First-principles data

crystal	symmetry	system	experiment	method	remark	result
monoclinic AuBiTe (gold bismuth telluride)	C2/c, monoclinic	-	-	HSE06	-	mean distance between the bismuth site and the 4 closest atoms 2.962 Å
tetragonal Ba-Mg-Al-Ga compound Ba4Mg4AlGa3	I4mm, tetragonal	uniaxial strain ε = -1.5% along [110]	-	r2SCAN	-	mean atomic volume 30.8 Å3/atom
cubic Hf-Pd-Ni-Ga compound HfPdNiGa	F-43m, cubic	lattice parameters set to TiPdNiGa values	-	r2SCAN	-	average nearest-neighbor distance 2.616 Å; mean distance between the hafnium site and the 8 closest atoms 2.616 Å
ZrAu4	I4/m	-	-	HSEsol+SOC	-	calculated band gap Eg 0.00 eV
A15 Nb3Ir	-	(111) in-plane biaxial strain of -2.4%	-	LDA	-	density of states within about 0.2 eV of the Fermi energy 0.707 states/eV per atom
hexagonal CrS (chromium sulfide)	P6_3/mmc, hexagonal	-	volume 14.81 Å³/atom (diffraction)	r²SCAN+rVV10	not the ground state	mean atomic volume 16.5 Å3/atom
Nb2Co	I4/mcm	-	-	PET-OMat-S (machine-learned potential)	-	E_f -0.15 eV atom⁻¹
tetragonal V6ON5	I4/mmm, tetragonal	-	-	optB86b-vdW	doubtful: it includes the strain energy of another functional's geometry	E_f -0.99 eV atom⁻¹
tetragonal Ag8Ge (silver germanide)	I4/mmm, tetragonal	lattice parameters set to Pd8Ge values	-	PET-MAD-S 1.6 (machine-learned potential)	-	elastic stiffness c44 89.06 GPa; Poisson's ratio (Voigt–Reuss–Hill average) 0.368; polycrystalline longitudinal elastic wave velocity vl 4.840 km/s; aggregate shear-wave velocity VS 2.213 km/s; Debye temperature (elastic) 302.4 K
S	C2/c	+1.5% shear strain between [010] and [001]	unstrained S (orthorhombic, Fddd): band gap 2.6 eV	DD-RSH-CAM	-	calculated band gap Eg 3.38 eV
Cd6SiO8	Fm-3m	at 2 GPa	-	GW (G0W0@r²SCAN)	-	calculated minimum direct band gap 1.123 eV
orthorhombic Ni-Pt compound Ni2Pt7	Fmmm, orthorhombic	-	-	EAM (force field)	-	lowest zone-centre optic mode frequency (negative when imaginary) 78.01 1/cm
tetragonal KIn3Sb2Te2	P-4m2, tetragonal	-	-	PBEsol	doubtful: the cell is unstable against strain in DFT	elastic stiffness c11 50.89 GPa; elastic stiffness c12 11.24 GPa; elastic stiffness c13 21.84 GPa; elastic stiffness c33 46.87 GPa; elastic stiffness c44 -12.78 GPa
tetragonal Ca2Mo2NO5	P4/mmm, tetragonal	-	-	PBEsol	without LO-TO splitting	top zone-centre optical mode 781 1/cm
rhombohedral K2MgC2O6	R-3m, rhombohedral	-	-	r2SCAN	doubtful	harmonic mean of the directional hole effective masses 1.778 m0
trigonal InAlN2 (indium aluminum nitride)	P3m1, trigonal	-	Al0.5In0.5N (alloy, wurtzite, P63mc): optical gap 2.56 eV (film, sputtered on sapphire, degenerate n-type 10^20-10^21 cm-3, Burstein-Moss shifted)	PBEsol	-	calculated minimum direct band gap 0.632 eV